Calculated properties

DFT-PBE predicts that CrHTi (No. 38) (remark: doubtful: it includes the strain energy of another functional's geometry) has a ΔE$_{f}$ of -0.04 eV per atom.
DFT (LDA) predicts that N$_{2}$NbTi (No. 141) (remark: doubtful: it includes the strain energy of another functional's geometry) has a ΔE$_{f}$ of -2.02 eV per atom.
DFT-PBEsol predicts that PdAuSn8 (C222) has a ΔE$_{f}$ of -0.21 eV per atom.
Experimentally, Ta2N (P-31m) has a formation enthalpy of -270.7 kJ/mol (298.15 K, combustion bomb calorimetry). PET-MAD-S 1.6 (machine-learned potential) gives Ta2N (P-31m) a ΔE$_{f}$ of -1.05 eV per atom.
DFT-PBE gives CaNi$_{2}$O$_{4}$ (No. 88) a ΔE$_{f}$ of -1.39 eV per atom.
MACE-MPA-0 (machine-learned potential) predicts that C$_{2}$Pa (No. 139) has a ΔE$_{f}$ of -0.38 eV per atom.
rev-vdW-DF2 predicts that GeBiSbTe₄ (C2/m) has a ΔE$_{f}$ of -0.15 eV per atom.
Experiment gives SeSn (Pnma) a formation enthalpy of -86.4 kJ/mol. r2SCAN+rVV10 gives alpha-SeSn (No. 62) (remark: doubtful: it includes the strain energy of another functional's geometry) a ΔE$_{f}$ of -0.47 eV per atom.
DFT-PBEsol predicts that Al$_{3}$AsPSb (No. 20) has a ΔE$_{f}$ of -0.33 eV per atom.
PBEsol+D3 predicts that AsGa$_{6}$P$_{3}$Sb$_{2}$ (No. 1) has a ΔE$_{f}$ of -0.26 eV per atom.
MACE-MPA-0 (machine-learned potential) gives spinel CdCr$_{2}$Se$_{4}$ a ΔE$_{f}$ of -0.57 eV per atom.
DFT-PBEsol predicts that NiP (Pbca) has a ΔE$_{f}$ of -0.53 eV per atom.